When Al2S3 (wurtzite) is measured, the band gap is 4.1 eV (298 K). We ran r2SCANh on Al2S3 [I41/amd] and found that its computed band gap is 2.6 eV.
When SnSe (orthorhombic Pnma layered) is measured, the band gap is 0.86 eV (300 K, earlier reports). We ran HSE on SnSe [Ama2] and found that its computed band gap is 0.8 eV.
When V2SiAs [P-6m2] is calculated with r²SCAN, the computed band gap is 0.0 eV.
We ran r2SCAN+rVV10 on CuAgAsP3 [P21/c] and found that its computed band gap is 0.6 eV.
We ran HSE on NaCoGe2O6 [C2/m] and found that its computed band gap is 4.9 eV.
We ran r²SCAN on Ag3In8Ga [P422] and found that its computed band gap is 0.0 eV.
When ordered Rb0.75K0.25BaTiNbO6 [R3m] is calculated with GGA-PBEsol, the computed band gap is 2.3 eV.
When AgAlGe2P4 [I-42m] is calculated with HSE, the computed band gap is 0.7 eV.
When ordered WTe0.5Se1.5 [P3m1] is calculated with DD-r2SCANH with spin-orbit coupling, the computed band gap is 1.2 eV.
When Nd2Be2O5 [C2/c] is calculated with r²SCAN (remark: 4f levels left out), the computed band gap is 4.7 eV.
We ran HSE on BaPbV2O7 [P21/c] and found that its computed band gap is 4.4 eV.
When BaSnSeS2 [Pnma] is calculated with HSE06+D3, the computed band gap is 1.5 eV.
Experiment gives PbSeO3 (P21/m) a band gap of 3.17 eV. We ran DD-RSH-CAM with spin-orbit coupling on molybdomenite (PbSeO3) and found that its computed band gap is 4.8 eV.
We ran HSE on Bi2Ge4Te5Se2 [Cm] and found that its computed band gap is 0.9 eV.
We ran r2SCAN+rVV10 on ZnPdO3 [R-3] and found that its computed band gap is 1.5 eV.
When La3TaV2O12 [C2/c] is calculated with HSE, the computed band gap is 4.8 eV.